Q: What does RPBE give for SrPbSn2O6 (strontium lead tin oxide) (#121)?
A: The calculated min. direct gap is 1.622 eV.

Q: What does HSE06@PBE give for ordered Sn0.25Si0.75C (#38) (+1.6% strain along the [100] axis, no transverse cell relaxation)?
A: The calculated min. direct gap is 2.175 eV.

Task: estimate the HSE06@PBE result for SnWO5 (Cc) (-2% uniaxial strain along [010]).
Answer: calculated min. direct gap 3.478 eV

In experiments on MnPS3 (C2/m), the band gap is 3.0 eV (monoclinic).
Q: What does DFT (r2SCAN) give for MnPS3 (#12)?
A: The calculated min. direct gap is 1.781 eV.

Q: What does RPBE give for In2Ga3BN6 (P3m1)?
A: The calculated min. direct gap is 0.836 eV.

Q: What does hybrid DFT (HSE06) give for TiWO5 (I4mm)?
A: The calculated min. direct gap is 1.879 eV.

Q: What does PBE0 give for Mo2SSe2Te (P3m1)?
A: The calculated min. direct gap is 1.934 eV.

Q: What does HSE06@PBE give for Li8SnO6 (lithium tin oxide) (#148) (pressurized to 9 GPa)?
A: The calculated min. direct gap is 6.425 eV.

Task: estimate the DFT (r2SCAN) result for Y4Ti3SnO14 (R-3m) (+1.5% shear strain between [1-100] and [11-20]).
Answer: calculated min. direct gap 3.502 eV

Task: estimate the hybrid DFT (HSE06) result for Cd2GeSiO6 (R3) (+2.4% uniaxial strain along [0001], other dimensions held).
Answer: calculated min. direct gap 3.643 eV

Q: What does DFT (PBE) give for Sr2Bi2O4BrCl (#38)?
A: The calculated min. direct gap is 3.386 eV.

Q: What does PW91 give for Zr2SiN4 (Pm)?
A: The calculated min. direct gap is 2.125 eV.

Q: What does PBE+D3(BJ) give for ordered MoS1.5Se0.5 (#156)?
A: The calculated min. direct gap is 1.329 eV.

Q: What does DFT (PBE) give for Ag5PS4Cl2 (#38) ([001]–[100] shear strain: +2.25%)?
A: The calculated min. direct gap is 1.702 eV.

Q: What does HSE06@PBE give for Ga5AlP5As (#8) (pressurized to 0.5 GPa)?
A: The calculated min. direct gap is 1.625 eV.

Task: estimate the HSE06@PBE result for GaAlNP (#8) ((010) plane strained biaxially by -1%).
Answer: calculated min. direct gap 1.075 eV

Q: What does GW (G₀W₀@PBE) give for Na3As (sodium arsenide) (#194)?
A: The calculated min. direct gap is 0.656 eV.

Q: What does PBE+D3(BJ) give for MgInAlO4 (magnesium indium aluminum oxide) (#160) (uniaxially strained by +2% along [1-100])?
A: The calculated min. direct gap is 2.593 eV.

Task: estimate the hybrid DFT (HSE06) result for GeBi2SeTe3 (Imm2).
Answer: calculated min. direct gap 0.267 eV

Experiment gives ZnGeP2 (I-42d) a smallest direct gap of 2.37 eV (chalcopyrite, 298 K).
Task: estimate the revPBE+D3(BJ) result for chalcopyrite ZnGeP2 (#122).
Answer: calculated min. direct gap 1.424 eV

Task: estimate the DFT (r2SCAN) result for La2LuAlO6 (lanthanum lutetium aluminum oxide) (#123).
Answer: calculated min. direct gap 1.626 eV

Q: What does hybrid DFT (HSE06) give for inverse perovskite Ca3PbO?
A: The calculated min. direct gap is 0.387 eV.

Task: estimate the DFT (r2SCAN) result for Sn2GeSiO8 (#65) (uniaxially strained by -2.4% along [001]).
Answer: calculated min. direct gap 2.318 eV

Experiment gives unstrained SiO2 (P42/mnm) an optical gap of 8.75 eV (single crystal, 290 K, optical absorption threshold).
Task: estimate the mBJ result for orthorhombic tridymite (SiO2) (#20) (uniaxially strained by +0.75% along [100]).
Answer: calculated min. direct gap 8.739 eV